Simulation summary

With LDA, we obtain for 2H-barium manganite (P6_3/mmc, hexagonal) a volume of 13 Å3/atom. In the lab, it shows a volume of 13.54 Å³/atom (diffraction).
Calculations on orthorhombic ScHO2 (Cmc2_1, orthorhombic) (pressure: 4 GPa) with CHGNet 0.3.0+D3(BJ) (machine-learned potential) yield a volume of 10 Å3/atom.
With TPSS, we obtain for rhombohedral lead cadmium telluride PbCdTe2 (R-3m, rhombohedral) a volume of 31 Å3/atom.
With PET-OMat-S (machine-learned potential), we obtain for TiRu3O8 (Immm) a volume of 11 Å3/atom.
Calculations on Ga5AlP6 (P3m1) with SevenNet-l3i5 (machine-learned potential) yield a volume of 21 Å3/atom.
Calculations on Os2NiO6 (R-3m) with PBE+U yield a volume of 13 Å3/atom.
Calculations on monoclinic SnGeSi4N8 (Pm, monoclinic) with SevenNet-l3i5+D3(BJ) (machine-learned potential) yield a volume of 12 Å3/atom.
With PBE+U, we obtain for Na4MgNi3F12 (Cmmm) a volume of 13 Å3/atom.
Calculations on tetragonal InGaPAs (P-4m2, tetragonal) (under biaxial strain of +1.5% in the (001) plane) with LDA yield a volume of 24 Å3/atom.
With PBEsol, we obtain for rhombohedral zinc indium gallium oxide Zn3InGaO6 (R3m, rhombohedral) a volume of 12 Å3/atom.
With PBE, we obtain for cubic ordered Si0.625Ge0.375 (P-43m, cubic) (under biaxial strain of -1.2% in the (111) plane) a volume of 21 Å3/atom.
With vdW-DF-cx, we obtain for tetragonal RuNiSn8 intermetallic (I-4c2, tetragonal) a volume of 23 Å3/atom.